Simulation summary

SeTe<sub>7</sub>Zn<sub>8</sub> [P3m1, #156], (10-10) biaxial strain, ε = -1% / GW (G0W0 from r2SCAN) / calculated smallest direct gap: 1.845 eV
AuRbS [Cmcm, #63] / HSE06 / calculated smallest direct gap: 3.146 eV
15R-CSi [R3m, #160], under biaxial strain of +1.6% in the (11-20) plane, other dimensions fixed / optB88-vdW / calculated smallest direct gap: 3.331 eV [expt.: unstrained CSi (cubic, F-43m): smallest direct gap = 6.0 eV (300 K)]
GaLaOSe<sub>2</sub> [Aem2, #39] / HSE06 / calculated smallest direct gap: 2.081 eV / hole effective mass m<sub>h</sub>* harmonically averaged over directions: 0.530 m0
Bi<sub>2</sub>GaInS<sub>2</sub> [Cm, #8], under +1.12% shear between [001] and [010] / HSE06+D3(BJ) / calculated smallest direct gap: 0.758 eV / strain-induced change in total energy: 0.227 meV atom⁻¹ / τ<sub>shear</sub>: 0.250 GPa
GeO<sub>4</sub>Ti [Cmmm, #65] / HSE06 / calculated smallest direct gap: 2.951 eV
MgHfN2 [I41/amd] / optB88-vdW / calculated smallest direct gap: 0.824 eV
2H-MoTe2 [P63/mmc], -1% biaxial strain in the (0001) plane / DD-r2SCANH / calculated smallest direct gap: 1.432 eV [expt.: MoTe2 (P63/mmc): smallest direct gap = 1.06 eV (roughly, as the A exciton's energy, at an unstated temperature, by spectroscopic ellipsometry, on exfoliated multilayer flakes)]
AlGa<sub>3</sub>P<sub>2</sub>Sb<sub>2</sub> [Cmm2, #35], at the lattice parameters of Ga<sub>3</sub>AlP<sub>2</sub>As<sub>2</sub> / HSE06 / calculated smallest direct gap: 0.978 eV
S<sub>5</sub>Te<sub>2</sub>Zn<sub>7</sub> [R3m, #160] / r²SCAN / calculated smallest direct gap: 0.702 eV
orthorhombic AgAlO<sub>2</sub>, uniaxially strained by +3% along [001] / SCAN0 / calculated smallest direct gap: 3.550 eV
Li3Cl2At [Imm2], -2.4% biaxial strain in the (001) plane / HISS / calculated smallest direct gap: 4.426 eV
AgHg2AlSe4 [I-42m] / HSE06 / calculated smallest direct gap: 0.953 eV / hole effective mass m<sub>h</sub>* harmonically averaged over directions: 0.314 m0
MgGeP2 [I-42d], +0.8% uniaxial strain along [001] / HSE06 / calculated smallest direct gap: 2.185 eV [expt.: unstrained MgGeP2 (sphalerite, F-43m): band gap = 2.0 eV]
InO<sub>4</sub>V [Cmcm, #63], under +1.5% shear between [010] and [001] / HSE06 / calculated smallest direct gap: 4.838 eV / strain-induced change in total energy: 0.478 meV atom⁻¹ / τ<sub>shear</sub>: 0.750 GPa
wurtzite BeS [P6<sub>3</sub>mc, #186], (11-20) biaxial strain, ε = +1.5% / HSE06 / calculated smallest direct gap: 6.137 eV
S<sub>2</sub>SeZn<sub>3</sub> [Imm2, #44] / HISS / calculated smallest direct gap: 3.423 eV
H<sub>6</sub>RhY [R-3m, #166] / PBEsol / calculated smallest direct gap: 1.843 eV
CdNaTe<sub>2</sub>Tl [C2/m, #12] / PBEsol / calculated smallest direct gap: 1.044 eV
ilmenite-type GeO<sub>3</sub>Zn [R-3, #148], (0001) biaxial strain, ε = +2.4% / MN15-L / calculated smallest direct gap: 3.184 eV
palmierite-type Ba<sub>3</sub>O<sub>8</sub>P<sub>2</sub>, under +2.25% shear between [1-100] and [11-20] / GLLB-SC / calculated smallest direct gap: 9.410 eV
rhombohedral Bi2Te3 [R-3m], +3% uniaxial strain along [11-20] / RS-DDH / calculated smallest direct gap: 0.480 eV [expt.: unstrained Bi2Te3 (R-3m): smallest direct gap = 0.18 eV]
HLaTe<sub>2</sub> [P2<sub>1</sub>/m, #11] / HSE06 / calculated smallest direct gap: 2.011 eV
Fr2AgAsCl6 [Fm-3m], -2.4% biaxial strain in the (001) plane / r²SCAN / calculated smallest direct gap: 2.506 eV
monoclinic InNbO<sub>4</sub>, at 8 gigapascals / HSE06 / calculated smallest direct gap: 5.153 eV
CdLiNaO<sub>4</sub>Ti [I-4, #82] / M08-SO / calculated smallest direct gap: 7.756 eV
BeHgZn2Te4 [I-4] / HSE06 / calculated smallest direct gap: 1.913 eV
Al<sub>4</sub>AsSb<sub>3</sub> [P3m1, #156] / PBE0 / calculated smallest direct gap: 1.560 eV
Cs3La3S3Te2Se [Cm] / HSE06 / calculated smallest direct gap: 2.870 eV / hole effective mass m<sub>h</sub>* harmonically averaged over directions: 0.680 m0
AlB<sub>2</sub>GaIn<sub>2</sub>N<sub>6</sub> [P1, #1] / HISS+SOC / calculated smallest direct gap: 3.926 eV
Al<sub>2</sub>MgS<sub>4</sub> [R-3m, #166] / M05 / calculated smallest direct gap: 4.328 eV [expt.: Al2MgS4 (Pnma): band gap = 4.14 eV (single crystal, 300 K, optical energy gap)]
NaBaAgSnS4 [I-4] / LDA (VWN) / calculated smallest direct gap: 1.467 eV